Computed values

| crystal | symmetry | measured | theory | remark | result |
|---|---|---|---|---|---|
| LaThSb | P4/nmm | - | r2SCAN+rVV10 | - | computed Eg 0.00 eV |
| Cs2AgIrCl6 | Fm-3m | - | hybrid DFT (HSE06) | - | computed Eg 2.18 eV |
| HfCuSn | P63/mmc | - | DFT (r2SCAN) | - | bulk modulus 128 GPa |
| TlU2Se6 | Immm | - | DFT (r2SCAN) | the magnetic order is undecided | net magnetization 0.00 μB/atom |
| KScSiO4 | I-4 | - | DFT (r2SCAN) | - | net magnetization 0.00 μB/atom |
| RuRh8 | I4/mmm | - | DFT (r2SCAN) | - | E_hull (compound itself excluded from the hull) 9 meV per atom; E_coh 5.51 eV per atom; density of states at the Fermi level 1.19 per eV per atom |
| KCr3O2N2 | R-3m | - | DFT (r2SCAN) | the magnetic order is undecided | net magnetization 0.38 μB/atom |
| RaMn2Bi2 | I4/mmm | - | DFT (r2SCAN) | - | ΔHf -0.51 eV per atom |
| RuPSe | P21/c | - | DFT-PBEsol | - | V/N 16.0 Å³ per atom |
| ErPaO4 | P4/mmm | - | DFT (r2SCAN) | - | ρ 10.12 g cm⁻³ |
| HfIrAu | P63/mmc | - | DFT-PBE | - | V/N 17.8 Å³ per atom |
| K2PdF4 | C2/m | - | DFT (r2SCAN) | - | ρ 3.60 g cm⁻³; E_hull (compound itself excluded from the hull) -30 meV per atom; E_coh 3.72 eV per atom |
| CsVF3 | R-3m | - | r2SCAN+U | - | ΔHf -3.04 eV per atom |
| TaAu2 | Immm | - | DFT (r2SCAN) | - | ΔHf -0.06 eV per atom |
| BaMg(CO3)2 (barium magnesium carbonate) | R-3 | BaMg(CO3)2 (R32): volume 12.21 Å³/atom (diffraction) | DFT (r2SCAN) | - | V/N 12.2 Å³ per atom |
| Te2S7 | C2 | - | r2SCAN+rVV10 | - | ΔHf 0.04 eV per atom |